Calculated properties

When Ba$_{3}$NdInO$_{6}$ (#167) is calculated with HSE06 hybrid DFT (remark: 4f moments left out), the magnetic moment per atom is 0.0 Bohr magnetons per atom. When In$_{2}$V$_{2}$O$_{7}$ (#227) is calculated with r2SCAN meta-GGA, the modulus of rigidity is 60 GPa and the Young's modulus is 165 GPa. When VP2O7 (P21/c) is calculated with r²SCAN+U (remark: the magnetic order is undecided), the max. atomic moment is 0.80 Bohr magnetons, the μ$_{0M}$ is 0.08 T and the E(lowest non-FM order) − E(FM) is 0.0 meV per magnetic atom. We ran r2SCAN meta-GGA on the (001) surface of Ni$_{5}$Be$_{4}$Si$_{2}$ (#71) (ISPIN = 1) and found that its specific surface energy is 2.2 J/m2. We ran r²SCAN+rVV10 on Ce4Bi2O (I4/mmm) (remark: the magnetic order is undecided) and found that its magnetic moment per atom is 1.1 Bohr magnetons per atom. We ran r²SCANh on Mg$_{46}$N$_{31}$H$_{3}$ (#1) and found that its volume is 12 Å³ per atom. We ran r²SCAN+rVV10 on Sc$_{2}$Se$_{3}$ (#166) and found that its volume is 24 Å³ per atom. When O$_{\mathrm{i}}$ in Zr$_{4}$GaSb (#187) is calculated with r2SCAN meta-GGA, the binding energy of a single interstitial O atom is 3.61 eV, the excess volume of the cell with one added O atom over the pristine cell is 8.9 Å3 and the total magnetic moment of the cell with one extra O atom relative to the pristine cell is 0.00 Bohr magnetons. We ran r2SCAN meta-GGA on Zr$_{6}$Cu$_{3}$P$_{8}$ (#166) and found that its modulus of rigidity is 72 GPa and its Young's modulus is 181 GPa. We ran r²SCAN+U on Li$_{4}$HfTiO$_{6}$ (#5) and found that its calculated electronic band gap is 4.0 eV. When stannite Ag$_{2}$ZnSnS$_{4}$ is calculated with DD-r²SCANH with spin-orbit coupling, the DD-r²SCANH direct–fundamental gap difference E$_{g}$,dir − E$_{g}$ is 0.00 eV. We ran r2SCAN meta-GGA on Lu$_{15}$AgBi$_{16}$O$_{48}$ (#1) and found that its bulk elastic modulus is 57 GPa. When WTe$_{2}$ (#160) is calculated with r²SCAN+D4, the modulus of rigidity is 27 GPa and the Young's modulus is 65 GPa. As measured, WTe2 (Pmn21) has a Young's modulus of 149.1 GPa (monolayer). We ran DFT (PBEsol) on RbNbO$_{3}$ (#221) and found that its magnetic moment per atom is 0.0 Bohr magnetons per atom. When Ta$_{3}$Nb$_{2}$O$_{11}$ClF (#1) (scheme: MBD-FI, parts: layers) is calculated with HSE06+MBD-FI (on r²SCAN+D4's structures), the HSE06+MBD-FI exfoliation energy is 7.0 meV Å⁻². We ran r2SCAN meta-GGA on the (110) surface of Heusler Ni$_{2}$HfSn and found that its adsorption energy of the undissociated CH$_{4}$ molecule with the r²SCAN meta-GGA is -0.27 eV. When NaNbO$_{3}$ (#70) is calculated with HSE06 hybrid DFT, the calculated electronic band gap is 5.2 eV. When NaNbO3 (orthorhombic perovskite, Pbcm) is measured, the band gap is 3.45 eV. When Sc$_{2}$ZrTaReOs$_{3}$ (#25) is calculated with r2SCAN meta-GGA, the modulus of rigidity is 100 GPa and the Young's modulus is 259 GPa. When Hf$_{2}$ZrO$_{6}$ (#136) is calculated with HSE06 hybrid DFT, the calculated electronic band gap is 5.5 eV. We ran HSE06+D3 on BaIn2SiSe2S4 (P31) and found that its volume is 25 Å³ per atom. We ran HSE06+D3 on AgZn2InTe4 (I-42m) and found that its magnetic moment per atom is 0.0 Bohr magnetons per atom. When Zr$_{3}$Pt (#223) is calculated with r2SCAN meta-GGA, the volume is 20 Å³ per atom. We ran r2SCAN meta-GGA on H$_{\mathrm{i}}$ in MgCd$_{2}$ZnTe$_{4}$ (#115) and found that its binding energy of a single interstitial H atom is -1.77 eV, its excess volume of the cell with one added H atom over the pristine cell is 17.5 Å3 and its total magnetic moment of the cell with one extra H atom relative to the pristine cell is 1 Bohr magnetons. When CaTaSbO$_{6}$ (#33) is calculated with r2SCAN meta-GGA, the bulk elastic modulus is 139 GPa. We ran r2SCAN meta-GGA on Nb$_{2}$W$_{4}$Ni$_{6}$P$_{11}$S$_{2}$ (#160) (ISPIN = 1) and found that its volume is 14 Å³ per atom. When Co$_{2}$P (#129) is calculated with r2SCAN meta-GGA, the volume is 11 Å³ per atom. As measured, Co2P (Pnma) has a volume of 10.92 Å³/atom (diffraction). When BaSrMn$_{2}$O$_{6}$ (#157) is calculated with r2SCAN meta-GGA, the max. atomic moment is 2.40 Bohr magnetons, the μ$_{0M}$ is 0.00 T and the E(lowest non-FM order) − E(FM) is -146.1 meV per magnetic atom. When Al$_{2}$SnS$_{4}$ (#56) is calculated with HSE06 hybrid DFT, the calculated electronic band gap is 3.0 eV. We ran r²SCAN+rVV10 on the (001) surface of wulfenite (PbMoO$_{4}$) and found that its specific surface energy is 0.5 J/m2. When Sm$_{4}$(HO$_{2}$)(SeO$_{4}$)$_{4}$(OH)$_{3}$ (#1) is calculated with r²SCAN+rVV10, the volume is 13 Å³ per atom. We ran r²SCAN+D4 on Cd(NH$_{3}$)$_{2}$F$_{2}$ (#5) and found that its magnetic moment per atom is 0.0 Bohr magnetons per atom. We ran r²SCAN+rVV10 on RbPtGa$_{4}$Ge$_{2}$ (#123) and found that its bulk elastic modulus is 71 GPa.